Calculated properties

Si7C (P-43m) by DFT-LDA → Poisson's ratio (Hill average) 0.225, Vickers hardness (empirical estimate) 11.63 GPa, longitudinal speed of sound in a polycrystal 9.164 km/s, transverse speed of sound in a polycrystal 5.459 km/s, elastic Debye temperature 703.2 K
Sn3As4 (P-43m) by DFT (PBE) → Poisson's ratio (Hill average) 0.258, longitudinal speed of sound in a polycrystal 3.405 km/s, transverse speed of sound in a polycrystal 1.944 km/s, elastic Debye temperature 209.8 K
YP (Fm-3m) by optB86b-vdW → Poisson's ratio (Hill average) 0.220, longitudinal speed of sound in a polycrystal 6.238 km/s, transverse speed of sound in a polycrystal 3.739 km/s, elastic Debye temperature 436.7 K
rock-salt niobium(III) nitride by DFT-LDA → Poisson's ratio (Hill average) 0.320, longitudinal speed of sound in a polycrystal 7.963 km/s, transverse speed of sound in a polycrystal 4.095 km/s, elastic Debye temperature 626.7 K; vs observed: Poisson's ratio = 0.26 (sound velocity), Debye temperature = 363 K (calorimetric, heat capacity); NbN (hexagonal epsilon-NbN, P63/mmc): longitudinal speed of sound = 8.77 km/s (ceramic, 300 K, ultrasonic interferometry), transverse speed of sound = 4.91 km/s (ceramic, 300 K, ultrasonic interferometry)
C15 LaPt2 by DFT (PBEsol) → Poisson's ratio (Hill average) 0.309, longitudinal speed of sound in a polycrystal 4.163 km/s, transverse speed of sound in a polycrystal 2.188 km/s, elastic Debye temperature 271.4 K; vs observed: Debye temperature = 236 K
cubic perovskite SrNbO3, keeping the BaNbO3 lattice by r2SCAN meta-GGA → Poisson's ratio (Hill average) 0.281, longitudinal speed of sound in a polycrystal 6.890 km/s, transverse speed of sound in a polycrystal 3.804 km/s, elastic Debye temperature 526.4 K
zinc-blende ZnS (F-43m) by DFT (PBE) → Poisson's ratio (Hill average) 0.296, longitudinal speed of sound in a polycrystal 5.299 km/s, transverse speed of sound in a polycrystal 2.852 km/s, elastic Debye temperature 347.7 K; vs observed: Poisson's ratio = 0.31 (sphalerite, isotropic polycrystal average), longitudinal speed of sound = 5.38 km/s (sphalerite), transverse speed of sound = 2.776 km/s (295 K, Voigt-Reuss-Hill average of measured elastic constants), Debye temperature = 315 K (cubic, 300 K)
LiAg (Pm-3m), keeping the LiPt lattice by DFT (PBE) → Poisson's ratio (Hill average) 0.364, longitudinal speed of sound in a polycrystal 4.551 km/s, transverse speed of sound in a polycrystal 2.107 km/s, elastic Debye temperature 301.8 K
alpha-elemental tin by optB86b-vdW → Poisson's ratio (Hill average) 0.278, Vickers hardness (empirical estimate) 3.089 GPa, longitudinal speed of sound in a polycrystal 3.478 km/s, transverse speed of sound in a polycrystal 1.929 km/s, elastic Debye temperature 194.0 K; vs observed: Debye temperature = 210 K (gray); Sn (I41/amd): Poisson's ratio = 0.36, longitudinal speed of sound = 3320 m/s (298 K, rolled), transverse speed of sound = 1594 m/s (293 K); Sn (bct, I41/amd): Vickers hardness = 5 kgf/mm² (annealed)
elemental cadmium (Fm-3m) by PBE+SOC → Poisson's ratio (Hill average) 0.444; vs observed: Cd (P63/mmc): Poisson's ratio = 0.3 (polycrystal, 295 K)
TaTi3C4 (Pm-3m) by DFT (PBE) → Poisson's ratio (Hill average) 0.212, longitudinal speed of sound in a polycrystal 8.465 km/s, transverse speed of sound in a polycrystal 5.115 km/s, elastic Debye temperature 769.5 K
MgSnO3 (Pm-3m) by optB88-vdW → Poisson's ratio (Hill average) 0.281, longitudinal speed of sound in a polycrystal 7.049 km/s, transverse speed of sound in a polycrystal 3.892 km/s, elastic Debye temperature 547.5 K
GaAlO3 (Pm-3m), keeping the InAlO3 lattice by DFT-LDA → Poisson's ratio (Hill average) 0.319, longitudinal speed of sound in a polycrystal 7.046 km/s, transverse speed of sound in a polycrystal 3.630 km/s, elastic Debye temperature 568.5 K
rock-salt yttrium monobismuthide by DFT-LDA → Poisson's ratio (Hill average) 0.256, longitudinal speed of sound in a polycrystal 3.653 km/s, transverse speed of sound in a polycrystal 2.093 km/s, elastic Debye temperature 224.7 K
diamond-cubic germanium (Fd-3m) by r2SCAN meta-GGA → Poisson's ratio (Hill average) 0.188, Vickers hardness (empirical estimate) 8.564 GPa, longitudinal speed of sound in a polycrystal 5.290 km/s, transverse speed of sound in a polycrystal 3.278 km/s, elastic Debye temperature 379.2 K; vs observed: Poisson's ratio = 0.28, microindentation hardness = 7.644 GPa, longitudinal speed of sound = 5400 m/s, or 5.4 km/s, transverse speed of sound = 3.18 km/s (298 K, quasi-isotropic), Debye temperature = 374 K (pure)
cubic PbHfO3 (Pm-3m) by r2SCAN meta-GGA → Poisson's ratio (Hill average) 0.277, longitudinal speed of sound in a polycrystal 5.513 km/s, transverse speed of sound in a polycrystal 3.061 km/s, elastic Debye temperature 422.3 K
zinc-blende gallium monophosphide (F-43m) by DFT (PBEsol) → Poisson's ratio (Hill average) 0.241, Vickers hardness (empirical estimate) 8.016 GPa, longitudinal speed of sound in a polycrystal 6.119 km/s, transverse speed of sound in a polycrystal 3.573 km/s, elastic Debye temperature 433.9 K; vs observed: Poisson's ratio = 0.31 (single crystal), Knoop hardness = 945 kgf/mm² (300 K), longitudinal speed of sound = 6.32 km/s (298 K), transverse speed of sound = 3.75 km/s, Debye temperature = 468 K (zincblende)
double perovskite MgBa2TeO6 by r2SCAN meta-GGA → Poisson's ratio (Hill average) 0.238, longitudinal speed of sound in a polycrystal 6.009 km/s, transverse speed of sound in a polycrystal 3.523 km/s, elastic Debye temperature 488.7 K
AlN (F-43m) by DFT (PBEsol) → Poisson's ratio (Hill average) 0.251, Vickers hardness (empirical estimate) 18.14 GPa, longitudinal speed of sound in a polycrystal 10.54 km/s, transverse speed of sound in a polycrystal 6.083 km/s, elastic Debye temperature 918.8 K; vs observed: AlN (P63mc): Poisson's ratio = 0.26, longitudinal speed of sound = 10500 m/s (ceramic); AlN (hexagonal, P63mc): Vickers hardness = 1225 kgf/mm², or 12.01 GPa, Debye temperature = 950 K (from elastic constants, from polycrystalline elastic constants); AlN (wurtzite, P63mc): transverse speed of sound = 6333 m/s
TiTaRuPt (Pmmm) by DFT (PBEsol) → Poisson's ratio (Hill average) 0.344, longitudinal speed of sound in a polycrystal 5.024 km/s, transverse speed of sound in a polycrystal 2.449 km/s, elastic Debye temperature 330.5 K
rock-salt scandium(III) nitride (Fm-3m) by DFT (PBEsol) → Poisson's ratio (Hill average) 0.190, longitudinal speed of sound in a polycrystal 9.979 km/s, transverse speed of sound in a polycrystal 6.174 km/s, elastic Debye temperature 907.9 K; vs observed: Debye temperature = 721 K
PbMoO3 (Pm-3m), keeping the PbBiO3 lattice by DFT (PBEsol) → Poisson's ratio (Hill average) 0.364
ordered Ta3Ge0.5Si0.5 (Pm-3) by DFT (PBEsol) → Poisson's ratio (Hill average) 0.344, longitudinal speed of sound in a polycrystal 4.539 km/s, transverse speed of sound in a polycrystal 2.212 km/s, elastic Debye temperature 290.4 K
half-Heusler ScNiSb (F-43m) by DFT (PBE) → Poisson's ratio (Hill average) 0.237, longitudinal speed of sound in a polycrystal 5.408 km/s, transverse speed of sound in a polycrystal 3.176 km/s, elastic Debye temperature 392.1 K